Simulation summary

* Na4Au2BiAs (Amm2): r2SCAN shifted to the HSE06 gap+SOC n_∞ 3.99, clamped-ion dielectric permittivity ε(∞) 15.9, n at 589 nm 3.52, long-wavelength birefringence 2.036, refractive-index anisotropy at 589 nm 1.888, energy at which direct absorption first reaches 1 per micrometre 0.61 eV
* C11H12OS2 (P-1): r2SCAN+rVV10 shifted to the HSE06 gap n_∞ 1.97, clamped-ion dielectric permittivity ε(∞) 3.87, n at 589 nm 2.15, long-wavelength birefringence 0.719, refractive-index anisotropy at 589 nm 1.050, energy at which direct absorption first reaches 1 per micrometre 2.96 eV
* RbPrCr2O8 (P-3m1): r2SCAN shifted to the HSE06 gap n_∞ 1.86, clamped-ion dielectric permittivity ε(∞) 3.47, n at 589 nm 1.93, long-wavelength birefringence 0.040, refractive-index anisotropy at 589 nm 0.036, ν_d 17
* germanium monosulfide (P212121): r2SCAN shifted to the HSE06 gap n_∞ 3.01, clamped-ion dielectric permittivity ε(∞) 9.09, n at 589 nm 3.48, long-wavelength birefringence 0.027, refractive-index anisotropy at 589 nm 0.127, energy at which direct absorption first reaches 1 per micrometre 1.91 eV [observed: GeS (Pnma): refractive index 3.5 (single crystal, 298 K, zero-frequency limit, electronic part only), electronic permittivity 14.8 (along c)]